According to HSE06@PBE, tungsten diselenide (No. 194) (using the WS2 cell parameters) has a calculated VBM–CBM gap of 1.03 eV. Experiment gives WSe2 (P63/mmc) a band gap of 1.2 eV (n-type).
According to PBE, zinc blende boron arsenide has a calculated VBM–CBM gap of 1.20 eV. Experiment gives BAs (F-43m) a band gap of 1.82 eV (zincblende).
According to PBEsol, Sr3Nb2HfO9 (No. 164) has a calculated VBM–CBM gap of 0.00 eV.
At the PBEsol level, FePt2Ni3 (No. 123) (-2% biaxial strain parallel to (001)) shows a calculated VBM–CBM gap of 0.00 eV.
According to HSE06@PBE, Si2GeO6 (No. 21) (+1% biaxial strain parallel to (100)) has a calculated VBM–CBM gap of 6.45 eV.
At the rev-vdW-DF2 level, Pb3Si3C4Ge2 (P3m1) (-3% uniaxial strain along [1-100], other dimensions held) shows a calculated VBM–CBM gap of 0.00 eV.
According to LDA, ordered Cd0.5Zn0.5F2 (No. 65) (-1% axial strain in the [100] direction) has a calculated VBM–CBM gap of 2.86 eV.
According to PBE0@PBE, AlGa2N3 (No. 9) has a calculated VBM–CBM gap of 4.49 eV. As measured, AlGa2N3 (alloy, P63mc) has a band gap of 4.09 eV (film, photoluminescence peak).
According to r2SCAN0, cubic perovskite CsCdF3 (Pm-3m) has a calculated VBM–CBM gap of 6.69 eV.
At the GLLB-SC level, titanium orthosilicate (No. 187) (+0.5% axial strain in the [11-20] direction) shows a calculated VBM–CBM gap of 6.28 eV.
At the HSE06@PBE level, GeSi2N4 (No. 6) shows a calculated VBM–CBM gap of 5.20 eV.
According to HSE06, ordered Hf0.5Zr0.25Ti0.25O2 (No. 25) (at 10 gigapascals) has a calculated VBM–CBM gap of 3.90 eV.
According to PBE0@PBE, tetraphosphorus pentasulfide (No. 11) has a calculated VBM–CBM gap of 3.89 eV.
According to r2SCAN+D3(BJ), 51R-SiC (R3m) has a calculated VBM–CBM gap of 2.36 eV. As measured, SiC (4H, P63mc) has a band gap of 3.23 eV (indirect).
According to HSE06, GeSiO4 (P-6m2) has a calculated VBM–CBM gap of 6.21 eV.
At the RPBE level, ScZnGaC2 (No. 115) shows a calculated VBM–CBM gap of 0.00 eV.
According to PBE0@PBE, ordered Ga0.5Al0.5N (No. 156) has a calculated VBM–CBM gap of 4.88 eV.
According to PBE, Ba2SrZr3O9 (No. 38) has a calculated VBM–CBM gap of 3.23 eV.
According to HSE06@PBE, YInGa2O6 (P-3m1) has a calculated VBM–CBM gap of 3.48 eV.
At the HSE06@PBE level, ordered W0.5Mo0.5SeTe (No. 187) (+1% (0001) biaxial strain, out-of-plane dimension fixed) (remark: doubtful: the step to a band edge, which was taken from another method's bands, may not hold here) shows a calculated VBM–CBM gap of 0.86 eV.
According to HSE06@PBE, Zn2In2O5 (No. 194) has a calculated VBM–CBM gap of 2.30 eV. When Zn2In2O5 (phase not stated) is measured, the band gap is 2.9 eV (3.6e+20 carriers per cm³).
At the PBEsol level, lanthanum ferrite (No. 62) (+1.5% biaxial strain parallel to (010)) shows a calculated VBM–CBM gap of 0.00 eV.
At the HSE06@PBE level, CdZnP2S6 (C2) (+1% biaxial strain in the (001) plane) shows a calculated VBM–CBM gap of 2.92 eV.
At the HSE06@PBE level, Ba3CdSn4O12 (Pmm2) (on the lattice of Ba3SrSn4O12) shows a calculated VBM–CBM gap of 2.37 eV.